Simulation summary

HSE06 run on HfSnSi2O8 (No. 119) finished: calculated Eg = 4.6 eV
GGA-PBE run on RhCoPtAl3 (No. 99), neutral platinum antisite on the cobalt site, calculated in a cell of 24 atoms finished: mean outward displacement of first-shell atoms from the defect site = 0.077 Å, largest host-atom relaxation distance = 0.079 Å
GGA-PBEsol run on Na2ReI6, 2D slab finished: a-axis lattice constant = 7.576 Å, mean nearest-neighbor separation = 2.821 Å, vertical distance between the top and bottom atoms = 3.240 Å, average nearest-neighbor distance for iodine atoms = 2.726 Å
GGA-PBEsol run on Co, (0001) film, about 14 Å thick, with Ag for the outermost Co finished: magnetic moment = 1.1 μ_B/atom
GGA-PBE run on w-BN(11-20) surface, 7.6 Å thick film finished: ionisation energy = 6.6 eV
PET-OMat-S (machine-learned potential) run on Ba2N (No. 166) finished: average volume per atom = 36 Å3/atom; vs experiment: volume = 35.03 Å³/atom (293 K, diffraction)
GGA-PBEsol run on ScTiN2 (No. 156) finished: a-axis lattice constant = 3.058 Å, c = 15.02 Å
r²SCAN run on Ge5Si (No. 156), indium atom occupying a silicon lattice site, 1 out of 4 (remark: doubtful: it includes the strain energy of another functional's geometry) finished: ΔE_sub = 0.6 eV
BLYP run on TaS(11-20) surface (No. 187), 4.9 Å thick film (remark: doubtful) finished: mean density of states in a window of roughly ±0.2 eV centred on EF = 0.169 states/eV per atom
HSE06@PBE run on MgH2MoO5 (No. 2), neutral missing magnesium atom, calculated in a cell of 36 atoms finished: calculated max. energy gap near EF = 5.323 eV, calculated E_LUMO − E_HOMO = 5.323 eV
PBE+D3(BJ) run on Hf2TiS6 (No. 12) finished: calculated Eg = 0.3 eV
LDA run on Ti2CN (No. 123), oxygen atom occupying a nitrogen lattice site, doped with 25% oxygen finished: mean density of states in a window of roughly ±0.4 eV centred on EF = 0.341 states/eV per atom